Simulation summary

According to PBEsol, Ba₂In₇Sn (P4̄m2, No. 115) (P = 2 GPa) has a volume of 28 Å³ per atom.

At the LAK level, Cr₃Al (Pm3̄n, No. 223) shows a volume of 12 Å³ per atom.

According to PBEsol, YAg (Cmcm, No. 63) has a volume of 24 Å³ per atom. When YAg (Pm-3m) is measured, the volume is 23.52 Å³/atom (diffraction).

At the PBEsol level, SrMg₂Ir₄Si₄ (I4̄2m, No. 121) (uniaxial strain ε = -2% along [100]) shows a volume of 18 Å³ per atom.

According to PET-OMAD-S (machine-learned potential), Rb₂CdSnTe₄ (I4̄2m, No. 121) has a volume of 35 Å³ per atom.

At the HISS level, Nb₃TiB₂Sn₂ (P3m1, No. 156) shows a volume of 16 Å³ per atom.

At the r2SCAN level, Sr₂Cu₂HfSe₅ (C2/m, No. 12) shows a volume of 23 Å³ per atom.

At the MACE-MPA-0 (machine-learned potential) level, PbB₂O₄ (Cccm, No. 66) shows a volume of 11 Å³ per atom.

At the r2SCAN level, Ir₂SnPb₇ (Cm, No. 8) (under biaxial strain of +1.5% in the (001) plane) shows a volume of 27 Å³ per atom.

According to SevenNet-0 (machine-learned potential), CaTiSeO6 (P312) has a volume of 12 Å³ per atom.

According to MACE-MPA-0 (machine-learned potential), SnGe2SiO8 (Cmmm) (+0.8% uniaxial strain along [010]) has a volume of 10 Å³ per atom.

At the HSE06 level, ordered K₀.₂₅Rb₀.₇₅LiTe (I4mm, No. 107) shows a volume of 32 Å³ per atom.

According to PBEsol, TaRhCoZn (I-4m2) has a volume of 13 Å³ per atom.

According to HSE06, Na₂ZnBr₄ (Cmmm, No. 65) (under biaxial strain of +2% in the (001) plane) has a volume of 30 Å³ per atom. Measurements on unstrained Na2ZnBr4 (Pnma) find a volume of 29.81 Å³/atom (diffraction).

At the PBEsol level, Al₅Ga₂P₆As (R3m, No. 160) (P = 2 GPa) shows a volume of 20 Å³ per atom.

According to PBEsol, Nb2O5 (C2/m) has a volume of 18 Å³ per atom. When Nb2O5 (C2/c) is measured, the volume is 11.91 Å³/atom (diffraction).